Relaxed structures from a DFT study of Li on Hf's site in HfO2 (P42/nmc)

They can include metastable forms and reference structures, such as a clean host or a free molecule. Learned potentials proposed many of the starting structures, and made any amorphous part.

A periodic cell (Hf19LiO40, charge -3), relaxed in r2SCAN with forces of up to 0.12 eV/Å left:
60
Lattice="3.5764 7.1528 -5.2019 3.5764 7.1528 5.2019 7.1528 -3.5764 -5.2019" pbc="T T T"
O 9.827 2.549 -8.13
O 8.132 4.501 -7.497
Hf 6.348 4.461 -6.465
Hf 9.949 4.508 -6.506
O 6.4 2.646 -5.576
O 9.696 2.712 -5.575
O 9.771 6.304 -5.561
O 6.295 6.29 -5.483
O 13.44 9.75 -5.511
O 8.046 8.1 -4.968
O 4.59 4.433 -4.869
O 11.493 8.052 -4.878
O 8.127 0.852 -4.845
O 7.97 4.507 -4.847
Hf 8.076 -0.986 -3.921
Hf 4.388 2.65 -3.891
Hf 8.049 2.678 -3.902
Hf 4.486 6.249 -3.877
Hf 11.618 6.24 -3.927
Hf 8.021 6.34 -3.919
Hf 8.035 9.838 -3.876
Hf 11.625 9.831 -3.905
O 6.22 2.603 -2.962
O 9.877 2.766 -2.962
O 6.297 -0.766 -2.937
O 6.264 6.062 -2.93
O 9.802 6.138 -2.935
O 6.257 10.037 -2.932
O 9.848 9.977 -2.93
O 2.63 2.683 -2.841
O 4.43 8.032 -2.444
O 8.094 8.068 -2.445
O 4.435 0.928 -2.327
O 11.545 8.023 -2.297
O 8.084 1.046 -2.228
O 8.018 4.331 -2.232
O 4.426 4.406 -2.246
O 8.095 11.694 -2.243
Hf 2.684 0.889 -1.302
Hf 6.266 0.98 -1.347
Hf 9.834 4.377 -1.343
Hf 2.596 4.473 -1.26
Hf 6.22 4.578 -1.3
Li 6.258 8.044 -1.296
Hf 9.729 8.002 -1.307
Hf 6.302 11.508 -1.297
O 9.912 6.208 -0.358
O 2.648 2.642 -0.279
O 6.237 2.76 -0.31
O 6.28 6.214 -0.159
O 6.243 9.869 -0.164
O 0.898 0.832 0.232
O 4.348 4.5 0.331
O 8.187 4.46 0.324
O 4.271 8.041 0.327
O 8.249 8.043 0.324
Hf 4.556 6.28 1.312
Hf 8.055 6.268 1.277
O 6.315 6.261 2.362
O 4.51 8.017 2.873

A periodic cell (Hf19LiO40, charge -1), relaxed in r2SCAN with forces of up to 0.21 eV/Å left:
60
Lattice="3.5764 7.1528 -5.2019 3.5764 7.1528 5.2019 7.1528 -3.5764 -5.2019" pbc="T T T"
O 9.905 2.912 -8.109
O 7.937 4.464 -7.59
Hf 6.192 4.459 -6.504
Hf 9.641 4.546 -6.473
O 6.391 2.659 -5.595
O 9.75 2.721 -5.511
O 6.249 6.243 -5.492
O 9.792 6.371 -5.534
O 13.565 9.746 -5.545
O 8.088 0.947 -4.975
O 4.612 4.349 -4.969
O 8.073 4.544 -4.955
O 7.987 8.109 -4.998
O 11.598 8.145 -4.987
O 4.615 8.006 -4.674
Hf 8.022 -0.815 -4.013
Hf 4.401 2.567 -3.964
Hf 8.013 2.73 -3.961
Hf 4.48 6.11 -3.986
Hf 8.015 6.368 -3.875
Hf 11.696 6.403 -3.931
Hf 7.958 9.8 -3.858
Hf 11.65 9.915 -3.895
O 6.198 2.716 -2.954
O 9.862 6.263 -2.969
O 9.814 9.848 -2.96
O 6.323 -1.165 -2.948
O 9.793 2.702 -2.94
O 6.207 6.148 -2.913
O 6.179 9.959 -2.905
O 2.684 2.561 -2.848
O 4.496 0.808 -2.367
O 7.952 0.915 -2.38
O 4.364 4.503 -2.364
O 8.073 8.04 -2.444
O 11.686 8.075 -2.425
O 8.014 11.65 -2.354
O 8.026 4.48 -2.336
Hf 6.184 4.592 -1.393
Hf 9.794 8.014 -1.396
Hf 6.169 11.503 -1.358
Hf 2.675 0.879 -1.307
Hf 6.236 1.03 -1.296
Hf 9.798 4.397 -1.347
Hf 2.657 4.502 -1.234
Li 6.549 7.994 -1.175
O 4.56 8.029 -1.129
O 10.072 6.225 -0.428
O 2.603 2.681 -0.311
O 6.27 2.802 -0.329
O 6.296 6.107 -0.097
O 6.242 9.911 -0.144
O 4.321 4.447 0.266
O 8.293 4.464 0.256
O 8.269 7.972 0.258
O 4.376 8.058 0.347
Hf 4.494 6.167 1.332
Hf 7.992 6.217 1.287
O 6.245 6.269 2.377
O 4.461 7.971 2.907

A periodic cell (Hf19LiO40, charge +1, atomic moments summing to 1.8 μB), relaxed in r2SCAN with forces of up to 0.22 eV/Å left:
60
Lattice="3.5764 7.1528 -5.2019 3.5764 7.1528 5.2019 7.1528 -3.5764 -5.2019" pbc="T T T"
O 9.825 2.566 -8.018
O 8.006 4.31 -7.527
Hf 9.855 4.474 -6.702
Hf 6.307 4.511 -6.419
O 13.401 9.969 -5.463
O 6.313 2.733 -5.419
O 10.262 2.902 -5.434
O 10.242 6.065 -5.436
O 6.167 6.302 -5.384
O 8.279 7.803 -4.97
O 4.253 4.41 -4.857
O 8.068 4.531 -4.938
O 8.364 1.005 -4.816
O 11.848 8.062 -4.846
Hf 4.38 6.382 -4.027
Hf 8.031 9.581 -3.99
Hf 8.021 -0.847 -3.851
Hf 8.013 2.768 -3.873
Hf 11.577 9.894 -3.895
Hf 4.552 2.709 -3.731
Hf 7.824 6.208 -3.736
Hf 11.471 6.459 -3.676
O 6.321 10.079 -2.997
O 6.143 -0.889 -2.837
O 6.345 2.565 -2.802
O 9.755 2.564 -2.83
O 6.034 5.961 -2.841
O 9.674 6.301 -2.764
O 9.758 9.741 -2.845
O 4.395 8.072 -2.627
O 7.854 8.002 -2.462
O 4.455 0.95 -2.308
O 8.001 4.478 -2.289
O 8.009 0.701 -2.221
O 11.569 7.937 -2.19
O 8.114 11.836 -2.201
O 4.426 4.137 -2.135
Li 6.11 7.565 -1.648
Hf 2.551 0.915 -1.467
Hf 6.229 0.823 -1.282
Hf 9.793 4.622 -1.268
Hf 9.549 8.126 -1.345
Hf 6.232 11.796 -1.348
Hf 2.696 4.548 -1.158
Hf 6.186 4.517 -1.178
O 6.267 9.62 -0.674
O 2.809 2.589 -0.353
O 5.307 8.881 -0.268
O 6.336 2.627 -0.216
O 9.886 6.39 -0.219
O 6.115 6.262 -0.097
O 0.87 0.991 0.047
O 8.054 4.558 0.299
O 8.152 8.155 0.28
O 4.467 4.349 0.389
Hf 7.972 6.414 1.229
Hf 4.513 6.061 1.416
O 6.195 9.654 2.157
O 6.324 6.303 2.44
O 4.328 8.03 2.602

A periodic cell (Hf19LiO40, charge +3), relaxed in r2SCAN with forces of up to 0.33 eV/Å left:
60
Lattice="3.5764 7.1528 -5.2019 3.5764 7.1528 5.2019 7.1528 -3.5764 -5.2019" pbc="T T T"
O 9.85 2.832 -7.99
O 7.915 4.45 -7.6
Hf 6.228 4.42 -6.485
Hf 9.624 4.523 -6.537
O 6.024 6.174 -5.465
O 13.456 9.879 -5.462
O 6.262 2.697 -5.393
O 10.236 2.928 -5.39
O 10.032 6.174 -5.327
O 7.977 7.91 -5.065
O 8.06 4.502 -5.007
O 8.289 1.084 -4.916
O 11.689 8.103 -4.92
Hf 4.391 6.059 -4.013
Hf 8.091 -0.74 -3.944
Hf 8.019 9.661 -3.935
Hf 11.611 9.929 -3.904
Hf 4.538 2.582 -3.832
Hf 8.006 2.774 -3.819
Hf 7.972 6.256 -3.798
Hf 11.568 6.469 -3.651
O 2.692 2.459 -2.972
O 6.166 6.097 -2.863
O 6.313 10.108 -2.939
O 6.268 -1.057 -2.819
O 9.784 2.557 -2.834
O 6.264 2.795 -2.799
O 9.803 9.789 -2.837
O 9.762 6.322 -2.741
O 8.016 8.032 -2.518
O 4.586 0.873 -2.377
O 7.93 0.872 -2.36
O 4.374 4.424 -2.383
O 8.111 11.77 -2.364
O 8.08 4.495 -2.328
O 11.673 8.018 -2.307
O 4.602 8.33 -1.91
Li 6.61 7.453 -1.472
Hf 6.228 11.701 -1.451
Hf 2.716 0.859 -1.389
Hf 9.68 8.11 -1.352
Hf 6.198 4.469 -1.338
Hf 6.289 0.811 -1.194
Hf 2.728 4.616 -1.158
Hf 9.844 4.558 -1.21
O 5.134 8.426 -0.629
O 2.614 2.652 -0.344
O 5.719 9.636 -0.334
O 6.275 2.641 -0.211
O 9.981 6.372 -0.212
O 6.155 6.14 -0.098
O 8.114 4.521 0.233
O 8.094 8.046 0.188
O 7.702 11.376 0.175
O 4.41 4.362 0.256
O 0.862 0.898 0.521
Hf 8.032 6.313 1.276
Hf 4.514 6.093 1.404
O 6.311 6.392 2.384
O 4.379 8.037 2.75

A periodic cell (Hf19LiO40, charge -2, atomic moments summing to 0.9 μB), relaxed in r2SCAN with forces of up to 0.16 eV/Å left:
60
Lattice="3.5764 7.1528 -5.2019 3.5764 7.1528 5.2019 7.1528 -3.5764 -5.2019" pbc="T T T"
O 9.811 2.405 -8.178
O 8.15 4.473 -7.542
Hf 6.338 4.517 -6.504
Hf 9.858 4.598 -6.407
O 6.408 2.701 -5.62
O 9.603 2.732 -5.638
O 9.782 6.407 -5.492
O 13.487 9.788 -5.536
O 6.191 6.32 -5.443
O 7.97 8.143 -5.001
O 11.529 8.12 -4.96
O 8.044 0.928 -4.944
O 4.569 4.38 -4.934
O 8.012 4.596 -4.913
O 4.42 8.029 -4.461
Hf 8.044 2.77 -3.968
Hf 11.614 6.33 -3.965
Hf 8.121 -0.755 -3.88
Hf 4.385 2.616 -3.924
Hf 8.039 6.418 -3.903
Hf 8.077 9.875 -3.897
Hf 11.657 9.872 -3.932
Hf 4.518 6.111 -3.843
O 6.227 2.528 -3.021
O 9.848 2.716 -3.005
O 9.873 10.005 -2.971
O 6.323 -0.868 -2.867
O 2.629 2.581 -2.863
O 6.317 6.033 -2.892
O 9.8 6.039 -2.928
O 6.315 10.012 -2.906
O 8.172 8.064 -2.48
O 4.479 0.882 -2.361
O 11.527 7.929 -2.37
O 8.095 0.912 -2.324
O 7.977 4.231 -2.272
O 4.448 4.392 -2.289
O 8.107 11.725 -2.295
O 4.463 7.859 -2.233
Hf 6.3 1.023 -1.389
Hf 9.762 4.4 -1.37
Hf 2.756 0.913 -1.309
Hf 2.593 4.507 -1.309
Hf 6.225 4.621 -1.271
Hf 9.782 8.013 -1.277
Li 6.374 8.083 -1.287
Hf 6.317 11.536 -1.306
O 2.519 2.667 -0.301
O 6.179 2.771 -0.344
O 9.911 6.198 -0.329
O 6.202 9.88 -0.177
O 6.256 6.244 -0.124
O 4.308 4.532 0.293
O 8.138 4.472 0.258
O 8.251 8.036 0.28
O 4.199 8.056 0.404
Hf 8.104 6.267 1.269
Hf 4.58 6.289 1.368
O 6.37 6.248 2.386
O 4.501 7.864 3.084

A periodic cell (Hf19LiO40, atomic moments summing to 0.9 μB), relaxed in r2SCAN with forces of up to 0.28 eV/Å left:
60
Lattice="3.5764 7.1528 -5.2019 3.5764 7.1528 5.2019 7.1528 -3.5764 -5.2019" pbc="T T T"
O 9.921 2.955 -8.102
O 7.94 4.454 -7.569
Hf 6.17 4.443 -6.529
Hf 9.655 4.559 -6.486
O 6.378 2.669 -5.565
O 9.954 2.764 -5.527
O 6.234 6.181 -5.45
O 9.921 6.366 -5.535
O 13.566 9.794 -5.544
O 8.154 0.999 -4.998
O 4.498 4.3 -4.994
O 8.14 4.536 -4.962
O 7.993 8.053 -4.997
O 11.646 8.197 -5.023
O 4.672 8.009 -4.658
Hf 8.029 -0.797 -4.043
Hf 4.453 6.105 -4.006
Hf 4.403 2.531 -3.935
Hf 7.961 2.743 -3.947
Hf 11.616 6.481 -3.95
Hf 7.962 9.77 -3.885
Hf 11.658 9.941 -3.89
Hf 7.949 6.336 -3.829
O 6.332 -1.196 -2.958
O 9.843 6.247 -2.953
O 2.634 2.52 -2.928
O 9.74 2.641 -2.938
O 6.177 2.719 -2.937
O 6.158 6.172 -2.865
O 9.809 9.849 -2.946
O 6.181 9.995 -2.94
O 4.486 0.801 -2.365
O 7.896 0.901 -2.422
O 4.345 4.477 -2.389
O 8.076 8.03 -2.448
O 11.691 8.098 -2.445
O 8.009 11.668 -2.374
O 7.986 4.497 -2.345
Hf 6.134 11.608 -1.458
Hf 9.773 4.441 -1.353
Hf 6.136 4.582 -1.361
Hf 9.796 8.037 -1.405
Hf 2.634 0.84 -1.291
Hf 6.212 1.021 -1.285
Hf 2.67 4.515 -1.229
Li 6.62 7.856 -1.186
O 4.687 8.165 -0.971
O 2.618 2.674 -0.354
O 10.119 6.249 -0.438
O 6.256 2.786 -0.313
O 6.207 9.911 -0.255
O 6.266 6.105 -0.074
O 8.26 7.958 0.249
O 4.344 4.415 0.251
O 8.274 4.489 0.252
O 4.472 8.091 0.467
Hf 4.476 6.146 1.341
Hf 7.976 6.224 1.314
O 6.252 6.247 2.404
O 4.431 7.862 2.961

A periodic cell (Hf19LiO40, charge +2, atomic moments summing to 0.9 μB), relaxed in r2SCAN with forces of up to 0.28 eV/Å left:
60
Lattice="3.5764 7.1528 -5.2019 3.5764 7.1528 5.2019 7.1528 -3.5764 -5.2019" pbc="T T T"
O 9.883 2.504 -7.967
O 8.058 4.304 -7.5
Hf 9.861 4.48 -6.611
Hf 6.309 4.485 -6.441
O 6.292 2.759 -5.373
O 10.168 2.864 -5.361
O 10.302 6.03 -5.429
O 6.154 6.313 -5.358
O 13.35 10.035 -5.336
O 8.44 7.754 -4.978
O 8.358 0.958 -4.883
O 8.046 4.559 -4.941
O 11.795 8.088 -4.871
O 4.206 4.435 -4.77
Hf 4.434 6.447 -4.005
Hf 8.32 9.557 -4.045
Hf 7.758 -0.832 -3.905
Hf 8.062 2.758 -3.935
Hf 11.648 9.94 -3.859
Hf 7.825 6.226 -3.718
Hf 11.479 6.461 -3.68
Hf 4.582 2.702 -3.644
O 6.031 -0.822 -2.765
O 6.433 2.324 -2.842
O 2.594 2.712 -2.774
O 6.044 6.087 -2.769
O 9.839 9.856 -2.774
O 9.707 2.61 -2.707
O 9.674 6.263 -2.734
O 4.312 8.131 -2.678
O 7.938 8.107 -2.492
O 8.189 0.452 -2.266
O 4.367 0.967 -2.291
O 7.934 4.479 -2.303
O 11.508 8.019 -2.235
O 7.998 11.677 -2.199
O 4.524 4.114 -2.093
Li 6.152 7.746 -1.553
Hf 2.469 0.814 -1.514
Hf 6.31 0.76 -1.305
Hf 2.662 4.551 -1.281
Hf 9.759 4.603 -1.33
Hf 9.557 8.175 -1.302
Hf 6.234 11.838 -1.155
Hf 6.204 4.615 -1.088
O 6.239 9.659 -0.958
O 2.901 2.545 -0.303
O 6.373 2.64 -0.215
O 9.795 6.397 -0.179
O 0.839 1.03 -0.077
O 6.058 6.324 -0.014
O 5.53 8.999 -0.038
O 8.001 4.608 0.307
O 8.102 8.201 0.293
O 4.5 4.329 0.396
O 2.685 2.398 1.156
Hf 7.88 6.467 1.234
Hf 4.426 6.002 1.451
O 6.251 6.21 2.505
O 4.351 8.015 2.485

A periodic cell (Hf19LiO40, charge -1), relaxed in r2SCAN with forces of up to 0.23 eV/Å left:
60
Lattice="3.5764 7.1528 -5.2019 3.5764 7.1528 5.2019 7.1528 -3.5764 -5.2019" pbc="T T T"
O 9.605 2.629 -7.955
O 8.164 4.708 -7.498
Hf 6.363 4.445 -6.434
Hf 9.907 4.416 -6.363
O 6.573 6.28 -5.609
O 6.297 2.656 -5.461
O 9.794 6.279 -5.458
O 9.886 2.631 -5.38
O 13.38 9.942 -5.324
O 8.105 8.147 -5.009
O 8.102 4.429 -4.868
O 4.579 4.567 -4.864
O 8.124 0.878 -4.766
O 11.511 8.097 -4.742
Hf 4.395 2.666 -3.98
Hf 8.133 6.377 -4.005
Hf 11.529 10.008 -3.992
Hf 8.172 -1.009 -3.91
Hf 8.091 9.859 -3.859
Hf 4.672 -0.794 -3.775
Hf 8.025 2.678 -3.776
Hf 4.23 6.303 -3.753
Hf 11.674 6.268 -3.85
O 6.257 6.222 -2.995
O 6.465 -0.581 -2.851
O 6.158 2.812 -2.864
O 9.805 6.09 -2.873
O 2.714 2.676 -2.806
O 9.869 2.78 -2.797
O 6.299 10.107 -2.847
O 9.9 10.07 -2.824
O 8.228 8.126 -2.558
O 4.297 8.037 -2.465
O 4.536 0.938 -2.345
O 8.022 4.353 -2.272
O 4.35 4.62 -2.266
O 11.515 7.829 -2.168
O 8.137 11.845 -2.212
O 8.102 1.256 -2.09
O 6.335 6.438 -1.521
Hf 6.19 4.37 -1.36
Hf 9.821 4.489 -1.382
Hf 2.743 0.917 -1.324
Hf 6.299 0.901 -1.264
Li 6.099 8.378 -1.312
Hf 2.544 4.472 -1.249
Hf 9.709 7.991 -1.237
Hf 6.34 11.666 -1.234
O 2.785 2.722 -0.219
O 6.286 2.693 -0.223
O 9.908 6.179 -0.206
O 6.27 9.99 -0.134
O 1.118 0.809 0.258
O 4.758 4.592 0.347
O 7.831 4.674 0.273
O 8.144 8.024 0.256
O 4.394 8.06 0.301
Hf 4.433 6.319 1.38
O 6.322 6.507 2.051
O 4.504 8.082 2.916

A periodic cell (Hf19LiO40, charge -3), relaxed in r2SCAN with forces of up to 0.17 eV/Å left:
60
Lattice="3.5764 7.1528 -5.2019 3.5764 7.1528 5.2019 7.1528 -3.5764 -5.2019" pbc="T T T"
O 9.783 2.478 -8.159
O 8.122 4.519 -7.503
Hf 6.324 4.47 -6.458
Hf 9.908 4.529 -6.477
O 6.456 2.649 -5.588
O 9.661 2.721 -5.59
O 6.311 6.306 -5.485
O 9.752 6.326 -5.545
O 13.491 9.741 -5.524
O 8.047 8.123 -4.963
O 4.666 4.429 -4.871
O 11.425 8.079 -4.871
O 8.122 0.846 -4.834
O 7.976 4.529 -4.845
Hf 8.044 -0.992 -3.923
Hf 4.344 2.662 -3.88
Hf 8.021 2.686 -3.908
Hf 4.441 6.238 -3.887
Hf 11.598 6.264 -3.925
Hf 8.005 6.362 -3.922
Hf 11.582 9.842 -3.898
Hf 7.998 9.868 -3.873
O 6.189 2.638 -2.959
O 9.866 2.775 -2.974
O 6.28 -0.723 -2.921
O 6.242 6.127 -2.909
O 9.778 6.116 -2.927
O 6.214 10.025 -2.908
O 9.821 10.002 -2.926
O 2.599 2.691 -2.808
O 4.354 8.007 -2.466
O 8.08 8.076 -2.444
O 4.411 0.951 -2.326
O 4.399 4.427 -2.267
O 11.501 7.996 -2.288
O 8.071 11.68 -2.26
O 8.058 1.105 -2.219
O 7.996 4.325 -2.232
Li 6.251 7.776 -1.509
Hf 2.663 0.906 -1.297
Hf 6.239 1.005 -1.337
Hf 9.816 4.385 -1.35
Hf 2.566 4.479 -1.261
Hf 6.193 4.57 -1.329
Hf 9.702 8.012 -1.287
Hf 6.271 11.524 -1.32
O 2.644 2.65 -0.257
O 6.206 2.797 -0.305
O 9.887 6.215 -0.342
O 6.287 6.197 -0.171
O 6.222 9.956 -0.104
O 0.893 0.837 0.224
O 8.226 4.45 0.332
O 4.309 4.523 0.322
O 4.265 8.057 0.313
O 8.236 8.066 0.326
Hf 4.544 6.304 1.304
Hf 8.049 6.27 1.266
O 6.3 6.261 2.355
O 4.497 8.015 2.867

A periodic cell (Hf19LiO40, charge -3), relaxed in r2SCAN with forces of up to 0.13 eV/Å left:
60
Lattice="3.5764 7.1528 -5.2019 3.5764 7.1528 5.2019 7.1528 -3.5764 -5.2019" pbc="T T T"
O 9.811 2.561 -8.118
O 8.129 4.529 -7.489
Hf 6.335 4.477 -6.463
Hf 9.934 4.512 -6.501
O 6.386 2.661 -5.566
O 9.7 2.723 -5.56
O 6.286 6.304 -5.478
O 9.774 6.305 -5.544
O 13.425 9.756 -5.502
O 8.037 8.108 -4.98
O 4.586 4.444 -4.873
O 11.471 8.063 -4.872
O 8.112 0.867 -4.844
O 7.959 4.517 -4.839
Hf 8.07 -0.972 -3.916
Hf 4.371 2.663 -3.893
Hf 8.031 2.694 -3.89
Hf 11.6 6.247 -3.926
Hf 4.474 6.255 -3.872
Hf 8.01 6.357 -3.915
Hf 8.035 9.838 -3.874
Hf 11.617 9.843 -3.907
O 6.199 2.615 -2.952
O 9.863 2.776 -2.958
O 6.291 -0.743 -2.93
O 6.254 6.065 -2.928
O 9.788 6.102 -2.933
O 9.845 10.023 -2.929
O 6.255 10.055 -2.938
O 2.616 2.692 -2.84
O 8.127 8.077 -2.47
O 4.415 8.042 -2.437
O 4.422 0.932 -2.327
O 4.407 4.422 -2.256
O 11.524 8.028 -2.292
O 8.07 1.054 -2.229
O 7.999 4.317 -2.219
O 8.082 11.72 -2.246
Hf 2.67 0.897 -1.303
Hf 6.254 0.981 -1.345
Hf 9.819 4.392 -1.34
Hf 2.582 4.484 -1.254
Hf 6.2 4.575 -1.304
Hf 9.721 8.016 -1.285
Hf 6.292 11.524 -1.302
Li 6.085 8.013 -1.132
O 2.629 2.65 -0.281
O 6.227 2.767 -0.303
O 9.898 6.222 -0.35
O 6.265 6.199 -0.153
O 6.23 9.896 -0.158
O 0.882 0.842 0.243
O 4.33 4.502 0.325
O 8.191 4.469 0.334
O 4.313 8.046 0.307
O 8.221 8.054 0.324
Hf 4.543 6.276 1.32
Hf 8.05 6.277 1.285
O 6.306 6.266 2.363
O 4.499 8.017 2.875

A periodic cell (Hf19LiO40, charge -1), relaxed in r2SCAN with forces of up to 0.32 eV/Å left:
60
Lattice="3.5764 7.1528 -5.2019 3.5764 7.1528 5.2019 7.1528 -3.5764 -5.2019" pbc="T T T"
O 9.785 2.62 -7.96
O 8.112 4.677 -7.358
Hf 9.997 4.511 -6.56
Hf 6.392 4.425 -6.352
O 6.265 2.597 -5.464
O 9.643 2.826 -5.431
O 9.691 6.238 -5.443
O 6.303 6.28 -5.435
O 13.41 9.667 -5.39
O 4.569 4.437 -5.007
O 7.998 8.143 -4.998
O 11.288 8.012 -4.853
O 8.172 0.941 -4.762
O 7.788 4.479 -4.646
Hf 8.087 -0.994 -4.001
Hf 4.702 2.597 -4.001
Hf 4.377 6.204 -3.877
Hf 11.259 6.189 -3.924
Hf 7.871 6.393 -3.906
Hf 11.664 9.757 -3.938
Hf 8.162 9.857 -3.823
Hf 8.194 2.71 -3.715
O 6.293 10.134 -3.017
O 6.149 6.009 -2.862
O 6.338 -0.635 -2.848
O 6.297 2.659 -2.817
O 10.068 2.744 -2.801
O 9.583 6.103 -2.797
O 9.975 9.823 -2.789
O 4.435 8.069 -2.549
O 8.042 8.111 -2.475
O 4.381 1.151 -2.365
O 4.252 4.216 -2.377
O 8.27 11.623 -2.401
O 11.616 7.793 -2.313
O 8.142 1.179 -2.12
O 8.027 4.199 -2.007
Hf 6.463 11.635 -1.452
Hf 6.083 4.462 -1.382
Hf 2.681 0.837 -1.29
Hf 6.293 0.98 -1.301
Li 6.282 7.919 -1.321
Hf 9.711 7.981 -1.341
Hf 9.862 4.429 -1.22
Hf 2.543 4.58 -1.136
O 2.479 2.66 -0.466
O 6.232 9.8 -0.435
O 10.064 6.254 -0.302
O 6.237 2.817 -0.162
O 6.351 6.017 -0.098
O 0.877 0.745 0.175
O 4.284 4.513 0.221
O 4.333 8.02 0.219
O 8.239 7.946 0.253
O 8.482 4.458 0.531
O 6.2 9.886 1.06
Hf 4.657 6.287 1.215
Hf 8.066 6.248 1.348
O 6.299 6.415 2.392
O 4.564 8.316 2.811

A periodic cell (Hf47LiO96, charge -1), relaxed in r2SCAN:
144
Lattice="0 -7.1528 10.4038 7.1528 -10.7293 0 7.1528 10.7293 0" pbc="T T T"
O 8.091 -6.141 0.247
O 4.41 0.854 0.245
O 4.665 -6.265 0.316
O 8.165 -2.675 0.266
O 11.716 -2.68 0.323
O 4.495 -2.594 0.272
O 8.212 0.909 0.293
O 11.773 0.89 0.296
O 4.454 4.362 0.315
O 8.095 4.45 0.272
O 8.052 7.872 0.253
O 0.925 0.868 0.559
Hf 8.02 -7.942 1.209
Hf 4.465 -4.419 1.217
Hf 0.864 -1.049 1.208
Hf 11.595 -4.533 1.259
Hf 8.017 -0.89 1.298
Hf 7.999 2.668 1.319
Hf 11.619 2.689 1.345
Hf 8.03 -4.406 1.359
Hf 4.338 -0.85 1.41
Hf 11.598 -0.897 1.368
Hf 4.338 2.584 1.393
Hf 8.027 6.162 1.383
O 2.711 -4.619 2.247
O 6.34 -8.273 2.315
O 9.717 -7.979 2.345
O 6.206 -4.397 2.3
O 9.845 -4.358 2.294
O 2.556 -0.986 2.344
O 6.215 -0.965 2.262
O 9.792 -0.916 2.322
O 13.492 -0.72 2.329
O 6.204 2.745 2.287
O 9.797 2.69 2.285
O 6.208 6.183 2.325
O 4.485 0.879 2.804
O 11.498 0.876 2.849
O 4.511 -6.39 2.895
O 7.983 -6.197 2.86
O 0.849 -2.776 2.873
O 4.388 -2.651 2.907
O 8.024 -2.695 2.892
O 11.659 -2.587 2.904
O 7.976 0.898 2.86
O 4.383 4.443 2.924
O 8.029 4.478 2.925
Hf 9.752 -6.437 3.933
Hf 2.7 -6.201 3.913
Hf 6.235 -6.244 3.942
Hf 6.204 -2.668 3.863
Hf 9.83 -2.746 3.908
Hf 13.397 -2.721 3.936
Hf 2.616 -2.51 3.941
Hf 6.172 0.9 3.885
Hf 9.739 0.89 3.91
Hf 6.189 4.455 3.877
Hf 6.032 -9.852 3.965
O 8.098 -9.855 4.087
Li 2.921 0.898 4.094
O 6.08 -11.692 4.906
O 6.06 -8.017 4.881
O 9.797 -4.59 4.888
O 13.436 -4.5 4.927
O 2.722 -4.362 4.876
O 6.295 -4.45 4.9
O 6.431 -0.89 4.851
O 9.865 -0.913 4.887
O 6.412 2.69 4.874
O 9.913 2.698 4.881
O 2.713 -0.924 5.149
O 9.849 -8.029 5.15
O 4.469 -9.855 5.49
O 7.97 -6.307 5.478
O 11.747 -6.305 5.504
O 4.441 -6.178 5.487
O 11.553 -2.778 5.498
O 0.843 -2.672 5.479
O 8.165 -2.707 5.49
O 4.634 -2.63 5.504
O 4.71 0.893 5.53
O 8.172 0.911 5.5
O 8.195 4.497 5.543
O 7.866 -9.849 5.551
Hf 8.09 -0.894 6.45
Hf 11.653 -8.08 6.518
Hf 4.508 -8.011 6.451
Hf 0.948 -4.469 6.521
Hf 8.121 -4.475 6.456
Hf 11.69 -4.537 6.515
Hf 4.519 -4.408 6.489
Hf 11.674 -0.954 6.474
Hf 4.489 -0.859 6.522
Hf 8.078 2.688 6.502
Hf 8.197 -11.711 6.59
Hf 8.219 -7.995 6.588
O 6.322 -11.638 7.492
O 6.317 -8.057 7.465
O 2.72 -8.032 7.517
O 2.741 -4.474 7.511
O 6.322 -4.536 7.488
O 9.883 -4.476 7.506
O 13.465 -4.434 7.508
O 6.323 -0.916 7.503
O 9.859 -0.904 7.493
O 6.302 2.731 7.499
O 9.925 -11.642 7.646
O 9.942 -8.071 7.661
O 8.137 -9.838 8.047
O 8.128 -13.382 8.073
O 4.519 -9.836 8.063
O 4.521 -6.301 8.075
O 8.153 -6.322 8.075
O 11.681 -6.216 8.113
O 4.534 -2.742 8.102
O 8.089 -2.731 8.079
O 11.674 -2.652 8.088
O 4.532 0.867 8.104
O 8.083 0.9 8.076
O 0.935 -6.228 8.182
Hf 6.308 -9.786 9.043
Hf 6.323 -6.274 9.029
Hf 6.302 -13.358 9.101
Hf 2.738 -9.862 9.056
Hf 2.752 -6.301 9.104
Hf 13.442 -6.28 9.148
Hf 6.322 -2.751 9.098
Hf 2.764 -2.69 9.144
Hf 9.882 -2.691 9.057
Hf 6.316 0.803 9.105
Hf 9.915 -9.825 9.166
Hf 9.92 -6.252 9.17
O 6.432 -15.173 10.073
O 9.989 -11.63 10.14
O 6.278 -11.543 10.088
O 2.59 -8.092 10.112
O 6.442 -8.017 10.058
O 2.623 -4.498 10.121
O 6.37 -4.54 10.088
O 10.014 -4.442 10.111
O 6.201 -0.984 10.107
O 10.009 -0.92 10.058
O 6.412 2.62 10.077
O 9.984 -8.036 10.18
